Simulation summary

Within r²SCAN, NiTeO3 (Pnma) is found to have a largest atom-resolved magnetic moment of 1.63 μ_B, a magnetization of 0.00 T and an energy by which FM order is favored over the best competing order of -40 meV per magnetic atom. As measured, it has an ordered moment of 1.88 μB (for Ni, along b, 2.5 K, neutron powder diffraction).
CrRhPt₂ (P4/mmm, #123) was studied in GGA-PBE, where its largest atom-resolved magnetic moment equals 2.48 μ_B, its magnetization equals 0.43 T, its Fermi-level spin polarization magnitude equals 44 % and its energy by which FM order is favored over the best competing order equals 29 meV per magnetic atom.
Within r²SCAN+U, Co2FeCl7 (C2/m) (remark: the magnetic order is undecided) is found to have a largest atom-resolved magnetic moment of 4.05 μ_B, a magnetization of 0.05 T and an energy by which FM order is favored over the best competing order of -1 meV per magnetic atom.
LiFe₄PdO₈ (C2/m, #12) was studied in r²SCAN+U, where its largest atom-resolved magnetic moment equals 3.95 μ_B, its magnetization equals 0.08 T and its energy by which FM order is favored over the best competing order equals -240.5 meV per magnetic atom.
Within r²SCAN+U, Cs₂MnF₃ (C2/m, #12) is found to have a largest atom-resolved magnetic moment of 4.07 μ_B, a magnetization of 0.00 T and an energy by which FM order is favored over the best competing order of -114 meV per magnetic atom.
Within r²SCAN, GdYF6 (Pmc21) (remark: the magnetic order is undecided) is found to have a largest atom-resolved magnetic moment of 6.89 μ_B, a magnetization of 0.83 T and an energy by which FM order is favored over the best competing order of 0.0 meV per magnetic atom.
SrAcCo₂O₆ (I4̄m2, #119) was studied in r²SCAN, where its largest atom-resolved magnetic moment equals 2.66 μ_B, its magnetization equals 0.51 T and its energy by which FM order is favored over the best competing order equals 2 meV per magnetic atom.
Within r²SCAN+rVV10, NaCaFe₄P₄ (Cmmm, #65) is found to have a largest atom-resolved magnetic moment of 1.55 μ_B, a magnetization of 0.00 T, a Fermi-level spin polarization magnitude of 0.0 % and an energy by which FM order is favored over the best competing order of -44.6 meV per magnetic atom.
Within r²SCAN, EuIrGe₂ (Cmcm, #63) is found to have a largest atom-resolved magnetic moment of 6.74 μ_B, a magnetization of 0.00 T, a Fermi-level spin polarization magnitude of 0.0 % and an energy by which FM order is favored over the best competing order of -10 meV per magnetic atom.
Ag(AsF₆)F (P2₁/m, #11) was studied in r²SCAN, where its largest atom-resolved magnetic moment equals 0.47 μ_B, its magnetization equals 0.00 T and its energy by which FM order is favored over the best competing order equals -76 meV per magnetic atom.
KIrF₆ (R3̄, #148) was studied in r²SCAN, where its largest atom-resolved magnetic moment equals 0.90 μ_B, its magnetization equals 0.00 T and its energy by which FM order is favored over the best competing order equals -2 meV per magnetic atom.
Within GGA-PBE, Sc₃Si (Pm3̄m, #221) is found to have a largest atom-resolved magnetic moment of 0.33 μ_B, a magnetization of 0.20 T, a Fermi-level spin polarization magnitude of 25 % and an energy by which FM order is favored over the best competing order of 4 meV per magnetic atom.
Within r²SCAN, Ba3Mo2O5I2 (I4/mmm) is found to have a largest atom-resolved magnetic moment of 1.31 μ_B, a magnetization of 0.00 T and an energy by which FM order is favored over the best competing order of -356 meV per magnetic atom.
Within r²SCAN+U, LiNiCoF₆ (Cmmm, #65) is found to have a largest atom-resolved magnetic moment of 3.12 μ_B, a magnetization of 0.24 T and an energy by which FM order is favored over the best competing order of -42 meV per magnetic atom.
Within r²SCAN, ThRh2P2 (P4/nmm) (remark: the magnetic order is undecided) is found to have a largest atom-resolved magnetic moment of 0.42 μ_B, a magnetization of 0.06 T, a Fermi-level spin polarization magnitude of 26 % and an energy by which FM order is favored over the best competing order of 1 meV per magnetic atom.
GdSn2 (Cmcm) was studied in r²SCAN, where its largest atom-resolved magnetic moment equals 7.18 μ_B, its magnetization equals 0.00 T, its Fermi-level spin polarization magnitude equals 0.0 % and its energy by which FM order is favored over the best competing order equals -15 meV per magnetic atom.